Calculated properties

HSE06@PBE predicts that the (11-20) facet of trigonal CaCd2As2 [P-3m1] (6.7-Å-thick slab) has a calculated band gap of 0.70 eV. PBE+D3(BJ) gives orthorhombic SrBiO2I [Cmcm] a calculated band gap of 2.88 eV. DFT-r2SCAN predicts that the (110) facet of B20 PtAl [P2_13] (3.4-Å-thick slab) has a calculated band gap of 0.00 eV. In experiments on bulk PtAl (cubic chiral B20 (FeSi type), P213), the band gap is 0 eV (metallic, no gap). HSE06@PBE predicts that a sheet of Mo2TeS3 has a calculated band gap of 2.05 eV. DFT-PBE predicts that lonsdaleite elemental silicon has a calculated band gap of 0.45 eV. When it is measured, the band gap is 1.2 eV (4-layer polytype, optical transmission). DFT (LDA) predicts that the (001) facet of monoclinic PtCu2 [P2_1/m] (12.8-Å-thick slab) has a calculated band gap of 0.00 eV. vdW-DF-cx gives Al4GeO8 [C2/m] a calculated band gap of 3.75 eV. DFT-HSE06 predicts that a (001)-oriented slab of RbF (rubidium fluoride) (around 11 Å in thickness) has a calculated band gap of 6.36 eV. DFT-PBEsol gives the (11-20) facet of trigonal GaAlAsSb [P3m1] (6.2-Å-thick slab) a calculated band gap of 0.38 eV. PBE+D3(BJ) predicts that Nb2W2SSe7 [Pm] has a calculated band gap of 0.00 eV. HSE06@PBE gives the (110) facet of β-YPS [C2/m] (10.7-Å-thick slab) a calculated band gap of 5.94 eV. DFT-PBE predicts that monoclinic WReS2Se2 [Pm] has a calculated band gap of 0.00 eV. HSE06@PBE predicts that the (10-10) facet of alpha-trilithium nitride (15.6-Å-thick slab) has a calculated band gap of 1.87 eV. In experiments on bulk Li3N (P6/mmm), the band gap is 2.2 eV (300 K). RPBE gives InGaN2 [P-4m2] a calculated band gap of 0.19 eV. Experimentally, In0.5Ga0.5N (alloy, wurtzite, P63mc) has a band gap of 1.75 eV (film, 295 K, optical absorption). HSE06@PBE predicts that a sheet of ZrSn2S6 [C2/m] (1 layer) has a calculated band gap of 1.94 eV. DFT (LDA) predicts that the (0001) surface of Mo3TlTe3 [P63/m] (9.2 Å film) has a calculated band gap of 0.20 eV.